[SevenNet-l3i5+D3(BJ) (machine-learned potential)] LaPb2TaO6 [R-3]: second-order elastic constant C44 = 41.88 GPa, Voigt-Reuss-Hill Poisson ratio ν_VRH = 0.346, vL (polycrystal) = 4.075 km s⁻¹, transverse sound velocity vt of the polycrystalline aggregate = 1.979 km s⁻¹, θD^el = 265.4 K
[MACE-MPA-0 (machine-learned potential)] AuPd3In4 [P3m1, no. 156]: second-order elastic constant C44 = 11.95 GPa
[r²SCAN] Pt: second-order elastic constant C44 = 63.10 GPa; vs experiment: C44 = 76.5 GPa (single crystal, 300 K)
[PBEsol] Ce2ZrSe6 [P-3m1, no. 164] (remark: doubtful): second-order elastic constant C44 = 22.12 GPa, Voigt-Reuss-Hill Poisson ratio ν_VRH = 0.380, vL (polycrystal) = 3.919 km s⁻¹, transverse sound velocity vt of the polycrystalline aggregate = 1.722 km s⁻¹, θD^el = 198.4 K
[MACE-MPA-0 (machine-learned potential)] BaAgBi [P63/mmc, no. 194]: second-order elastic constant C44 = 19.26 GPa, Voigt-Reuss-Hill Poisson ratio ν_VRH = 0.227, vL (polycrystal) = 2.723 km s⁻¹, transverse sound velocity vt of the polycrystalline aggregate = 1.619 km s⁻¹, θD^el = 165.3 K; vs experiment: Debye temperature = 173 K (single crystal, calorimetric, low-temperature Cp/T fit with T^3 and T^5 terms)
[PET-OMAD-S (machine-learned potential)] TaSiC2 [R3m]: second-order elastic constant C44 = 56.04 GPa, Voigt-Reuss-Hill Poisson ratio ν_VRH = 0.311, vL (polycrystal) = 6.381 km s⁻¹, transverse sound velocity vt of the polycrystalline aggregate = 3.339 km s⁻¹, θD^el = 483.2 K
[PET-OMAD-S+D3(BJ) (machine-learned potential)] BiPS4 [I-4]: second-order elastic constant C44 = 19.26 GPa, Voigt-Reuss-Hill Poisson ratio ν_VRH = 0.322, vL (polycrystal) = 3.797 km s⁻¹, transverse sound velocity vt of the polycrystalline aggregate = 1.945 km s⁻¹, θD^el = 232.4 K
[PET-OMat-S (machine-learned potential)] GeHf5N8 [I-4, no. 82]: second-order elastic constant C44 = 70.27 GPa, Voigt-Reuss-Hill Poisson ratio ν_VRH = 0.368
[MACE-MPA-0 (machine-learned potential)] Pd6GeSi2 [P-62m, no. 189]: second-order elastic constant C44 = 83.12 GPa, Voigt-Reuss-Hill Poisson ratio ν_VRH = 0.382, vL (polycrystal) = 4.835 km s⁻¹, transverse sound velocity vt of the polycrystalline aggregate = 2.115 km s⁻¹, θD^el = 289.4 K
[LDA] Th [Fm-3m], started as fcc: second-order elastic constant C44 = 64.47 GPa, Voigt-Reuss-Hill Poisson ratio ν_VRH = 0.231, vL (polycrystal) = 3.025 km s⁻¹, transverse sound velocity vt of the polycrystalline aggregate = 1.790 km s⁻¹, θD^el = 190.2 K; vs experiment: C44 = 47.8 GPa (fcc, single crystal, 300 K, adiabatic), Poisson's ratio = 0.258 (fcc), longitudinal speed of sound = 2.862 km/s (cubic, 0 K), transverse speed of sound = 1.56 km/s (polycrystal, 293 K), Debye temperature = 165 K (low-temperature limit (0 K))
[PET-MAD-S 1.6 (machine-learned potential)] In2CS [R3m, no. 160]: second-order elastic constant C44 = 18.45 GPa
[PET-OMat-S (machine-learned potential)] CGeSi14 [P-4m2, no. 115]: second-order elastic constant C44 = 74.49 GPa, Voigt-Reuss-Hill Poisson ratio ν_VRH = 0.224, theoretical Vickers hardness (Hv, empirical model) = 9.298 GPa, vL (polycrystal) = 8.149 km s⁻¹, transverse sound velocity vt of the polycrystalline aggregate = 4.860 km s⁻¹, θD^el = 600.0 K
[SevenNet-l3i5 (machine-learned potential)] ReCoNiAl [P4mm, no. 99]: second-order elastic constant C44 = 107.8 GPa, Voigt-Reuss-Hill Poisson ratio ν_VRH = 0.376, vL (polycrystal) = 5.778 km s⁻¹, transverse sound velocity vt of the polycrystalline aggregate = 2.573 km s⁻¹, θD^el = 373.6 K
[vdW-DF-cx] L12 TaIr3 [Pm-3m]: second-order elastic constant C44 = 282.0 GPa, Voigt-Reuss-Hill Poisson ratio ν_VRH = 0.239, vL (polycrystal) = 5.577 km s⁻¹, transverse sound velocity vt of the polycrystalline aggregate = 3.266 km s⁻¹, θD^el = 439.6 K
[PW91] half-Heusler TiNiGe [F-43m]: second-order elastic constant C44 = 91.25 GPa, Voigt-Reuss-Hill Poisson ratio ν_VRH = 0.264, vL (polycrystal) = 6.235 km s⁻¹, transverse sound velocity vt of the polycrystalline aggregate = 3.529 km s⁻¹, θD^el = 471.7 K
[PET-OMAD-S (machine-learned potential)] CdZn2S3 [P3m1, no. 156]: second-order elastic constant C44 = 22.89 GPa, Voigt-Reuss-Hill Poisson ratio ν_VRH = 0.329, vL (polycrystal) = 4.826 km s⁻¹, transverse sound velocity vt of the polycrystalline aggregate = 2.438 km s⁻¹, θD^el = 295.1 K
[PET-OMat-S (machine-learned potential)] TiNbH4 [R-3m, no. 166]: second-order elastic constant C44 = 28.85 GPa
[PET-OMAD-S (machine-learned potential)] CdBe3SSe3 [R3m, no. 160]: second-order elastic constant C44 = 30.84 GPa, Voigt-Reuss-Hill Poisson ratio ν_VRH = 0.293, vL (polycrystal) = 5.116 km s⁻¹, transverse sound velocity vt of the polycrystalline aggregate = 2.766 km s⁻¹, θD^el = 346.1 K
[MACE-MPA-0 (machine-learned potential)] VCo3 [I4/mmm, no. 139]: second-order elastic constant C44 = 135.3 GPa, Voigt-Reuss-Hill Poisson ratio ν_VRH = 0.294, vL (polycrystal) = 6.513 km s⁻¹, transverse sound velocity vt of the polycrystalline aggregate = 3.520 km s⁻¹, θD^el = 524.9 K
[MACE-MPA-0 (machine-learned potential)] Mn2Co4InAl [R-3m]: second-order elastic constant C44 = 73.16 GPa
[PET-MAD-S 1.6+D3(BJ) (machine-learned potential)] SnHfO4 [P-421m]: second-order elastic constant C44 = 105.5 GPa, Voigt-Reuss-Hill Poisson ratio ν_VRH = 0.293, vL (polycrystal) = 6.630 km s⁻¹, transverse sound velocity vt of the polycrystalline aggregate = 3.589 km s⁻¹, θD^el = 517.4 K
[PET-OMat-S (machine-learned potential)] In6GaAlN8 [P3m1, no. 156]: second-order elastic constant C44 = 57.84 GPa
[r²SCAN] Ga8P3NAs4 [R3m, no. 160] (remark: doubtful): second-order elastic constant C44 = 46.73 GPa, Voigt-Reuss-Hill Poisson ratio ν_VRH = 0.246, theoretical Vickers hardness (Hv, empirical model) = 7.700 GPa, vL (polycrystal) = 5.530 km s⁻¹, transverse sound velocity vt of the polycrystalline aggregate = 3.208 km s⁻¹, θD^el = 389.2 K
[PET-MAD-S 1.6+D3(BJ) (machine-learned potential)] AsSbSeTe2 [R3m]: second-order elastic constant C44 = 18.01 GPa, Voigt-Reuss-Hill Poisson ratio ν_VRH = 0.262, vL (polycrystal) = 3.019 km s⁻¹, transverse sound velocity vt of the polycrystalline aggregate = 1.715 km s⁻¹, θD^el = 185.4 K
[SevenNet-0 (machine-learned potential)] Li2TaNbO6 [R-3, no. 148]: second-order elastic constant C44 = 93.67 GPa, Voigt-Reuss-Hill Poisson ratio ν_VRH = 0.235, vL (polycrystal) = 6.361 km s⁻¹, transverse sound velocity vt of the polycrystalline aggregate = 3.744 km s⁻¹, θD^el = 555.4 K
[PET-MAD-S 1.6 (machine-learned potential)] Cd2SbI [P4/mmm, no. 123]: second-order elastic constant C44 = 23.04 GPa, Voigt-Reuss-Hill Poisson ratio ν_VRH = 0.343
[LDA] simple cubic Sn: second-order elastic constant C44 = 5.14 GPa
[PET-OMat-S (machine-learned potential)] Ga3PAsSb [P3m1], on the lattice of In3PAsSb: second-order elastic constant C44 = 24.02 GPa, Voigt-Reuss-Hill Poisson ratio ν_VRH = 0.021, vL (polycrystal) = 3.531 km s⁻¹, transverse sound velocity vt of the polycrystalline aggregate = 2.470 km s⁻¹, θD^el = 254.8 K
[SevenNet-l3i5 (machine-learned potential)] Pt4CuAl10 [I4/mmm]: second-order elastic constant C44 = 21.42 GPa
[MACE-MPA-0 (machine-learned potential)] Ti2CoAl [P4/mmm]: second-order elastic constant C44 = 89.73 GPa, Voigt-Reuss-Hill Poisson ratio ν_VRH = 0.360, vL (polycrystal) = 6.104 km s⁻¹, transverse sound velocity vt of the polycrystalline aggregate = 2.851 km s⁻¹, θD^el = 392.6 K
[MACE-MPA-0 (machine-learned potential)] GaBAsSb [P3m1, no. 156] (remark: doubtful: the cell is unstable against strain in DFT): second-order elastic constant C44 = 5.88 GPa
[MACE-MPA-0 (machine-learned potential)] Zr2TiS6 [P-3m1, no. 164]: second-order elastic constant C44 = 26.13 GPa